crystal  space group  case  method  remark  result  lab value
TaNbRu3  Cmmm  -  PET-MAD-S 1.6 (machine-learned potential)  -  E_f -0.3 eV per atom  -
La3Cu3Bi4  I-43d  +2% strain along the [110] axis, no transverse cell relaxation  r2SCAN  -  mean NN distance 2.891 Å; minimum first-shell distance around La 3.095 Å; distance from La to its farthest first-shell neighbor 3.608 Å  -
Rh3IrAl4  P4/mmm  -2% biaxial strain in the (110) plane  CHGNet 0.3.0 (machine-learned potential)  -  cell volume per atom 13 Å³ per atom  -
RbHg2ScTe4  I222  -  GW (G₀W₀@PBEsol)  -  calculated band-gap energy 2.3 eV  -
Sn2CdHgTe4  P2/m  -  r2SCAN  -  average Te-site bond length (3 nearest neighbors) 3.096 Å  -
Li3VO4  I4/mmm  -  PBEsol  -  polycrystalline shear modulus in the Voigt-Reuss-Hill approximation 97.33 GPa; Hill-averaged Young's modulus 226.7 GPa; elastic constant C11 315.7 GPa; elastic constant C12 86.79 GPa; elastic constant C13 56.33 GPa; elastic constant C33 114.5 GPa  -
Sb2S2Se  R-3m  -  HSE03  -  calculated smallest direct gap 0.910 eV  Sb2S2Se (alloy, Pnma): band gap 1.42 eV (film, optical transmission)
ordered AlSe0.2S0.8  Immm  -  LDA  doubtful: it includes the strain energy of another functional's geometry  E_f -0.6 eV per atom  -